| Crystal | Space group | Case | Functional | Remark | Result | observed |
|---|---|---|---|---|---|---|
| zincite (zinc oxide) | - | +1.2% equibiaxial strain in (0001) | GGA-PBEsol | - | cell length a 3.276 Å; c-axis lattice parameter 5.162 Å; ρ 5.632 g/cc; average nearest-neighbour interatomic distance 1.982 Å; minimum first-shell distance around O 1.982 Å; distance from oxygen to the furthest atom in its first coordination sphere 1.988 Å | unstrained ZnO (wurtzite, P63mc): a = 3.249, c = 5.205 Å (synthetic); unstrained ZnO (zincite, P63mc): density = 5.606 g/cm³ |
| TiSiC2 | R3m | - | GGA-PBEsol | - | cell length a 3.173 Å; c-axis lattice parameter 16.00 Å; ρ 3.568 g/cc; average nearest-neighbour interatomic distance 1.930 Å; minimum first-shell distance around C 1.903 Å; distance from carbon to the furthest atom in its first coordination sphere 2.070 Å | - |
| SnGeSSe | R3m | +3% biaxial strain in the (0001) plane | GGA-PBEsol | - | cell length a 4.098 Å; c-axis lattice parameter 19.25 Å; ρ 5.379 g/cc; average nearest-neighbour interatomic distance 2.770 Å; minimum first-shell distance around Sn 2.789 Å; distance from tin to the furthest atom in its first coordination sphere 3.061 Å | - |
| IrZr$_{2}$ | I4/mcm | - | r²SCAN | - | cell length a 6.504 Å; c-axis lattice parameter 5.779 Å; ρ 10.18 g/cc; average nearest-neighbour interatomic distance 2.805 Å | a = 6.512, c = 5.673 Å |
| SnZrS$_{4}$ | I$\bar{4}$ | - | GGA-PBEsol | - | cell length a 5.644 Å; c-axis lattice parameter 10.50 Å; ρ 3.359 g/cc; average nearest-neighbour interatomic distance 2.409 Å | - |
| nitratine (sodium nitrate) | R$\bar{3}$c | - | r²SCAN | - | cell length a 5.066 Å; ρ 2.345 g/cc; average nearest-neighbour interatomic distance 1.480 Å | a = 5.07, c = 16.822 Å, density = 2.261 g/cm³ (soda niter, from X-ray cell) |
| ordered Mg$_{0.5}$Zn$_{0.5}$Se | R$\bar{3}$m | +1% equibiaxial strain in (0001) | GGA-PBEsol | - | cell length a 3.831 Å; c-axis lattice parameter 18.46 Å; ρ 5.256 g/cc; average nearest-neighbour interatomic distance 2.676 Å; minimum first-shell distance around Mg 2.732 Å; distance from magnesium to the furthest atom in its first coordination sphere 2.732 Å | - |
| InB$_{3}$N$_{4}$ | P$\bar{4}$3m | - | GGA-PBEsol | - | cell length a 3.994 Å; ρ 5.297 g/cc; average nearest-neighbour interatomic distance 1.703 Å | - |
| hexagonal hafnium diboride | - | - | GGA-PBEsol | - | cell length a 3.126 Å; c-axis lattice parameter 3.450 Å; ρ 11.38 g/cc; average nearest-neighbour interatomic distance 2.035 Å; average distance from Hf to its 12 nearest neighbors 2.497 Å | a = 3.142, c = 3.476 Å, density = 11.2 g/cm³ (AlB2 type, X-ray density) |
| purple plague (AuAl$_{2}$) | Fm$\bar{3}$m | at p = 10 GPa | GGA-PBEsol | - | cell length a 5.858 Å; ρ 8.290 g/cc; average nearest-neighbour interatomic distance 2.537 Å; minimum first-shell distance around Au 2.537 Å; distance from gold to the furthest atom in its first coordination sphere 2.537 Å; volume change -7.059 % | AuAl2 (Fm-3m) at ambient pressure: a = 5.996 Å (287 K, specimen composition Al1.95Au, X-ray diffraction); AuAl2 (fcc, Fm-3m) at ambient pressure: density = 7.71 g/cm³ (X-ray density from lattice constant) |
| ordered Sc$_{0.75}$Al$_{0.25}$N | I4/mmm | -1% equibiaxial strain in (001) | GGA-PBEsol | - | cell length a 4.360 Å; c-axis lattice parameter 8.747 Å; ρ 4.352 g/cc; average nearest-neighbour interatomic distance 2.153 Å; minimum first-shell distance around N 2.107 Å; distance from nitrogen to the furthest atom in its first coordination sphere 2.267 Å | - |
| LiBeP | P4/nmm | - | GGA-PBEsol | - | cell length a 3.597 Å; c-axis lattice parameter 5.991 Å; ρ 2.010 g/cc; average nearest-neighbour interatomic distance 2.341 Å | a = 3.617, c = 6.032 Å, density = 1.98 g/cm³ (anti-PbFCl type) |
| hexagonal lithium phosphide | P6$_{3}$/mmc | - | r²SCAN | doubtful | cell length a 4.214 Å; average nearest-neighbour interatomic distance 2.463 Å | a = 4.26, c = 7.58 Å (Na3As type) |
| CuAu-ordered GaP$_{0.5}$As$_{0.5}$ | - | -3% equibiaxial strain in (001) | GGA-PBEsol | - | cell length a 3.804 Å; c-axis lattice parameter 5.692 Å; ρ 4.945 g/cc; average nearest-neighbour interatomic distance 2.360 Å; minimum first-shell distance around As 2.407 Å; distance from arsenic to the furthest atom in its first coordination sphere 2.407 Å | - |
| ordered Si$_{0.5}$Sn$_{0.5}$ | P6$_{3}$mc | +0.75% equibiaxial strain in (0001) | r²SCAN | - | cell length a 4.270 Å; c-axis lattice parameter 6.972 Å; ρ 4.429 g/cc; average nearest-neighbour interatomic distance 2.614 Å; minimum first-shell distance around Si 2.614 Å; distance from silicon to the furthest atom in its first coordination sphere 2.618 Å | - |
| AlBNAs | R3m | -2% biaxial strain in the (0001) plane | GGA-PBEsol | - | cell length a 3.186 Å; c-axis lattice parameter 16.36 Å; ρ 4.389 g/cc; average nearest-neighbour interatomic distance 1.775 Å; minimum first-shell distance around N 1.577 Å; distance from nitrogen to the furthest atom in its first coordination sphere 1.577 Å | - |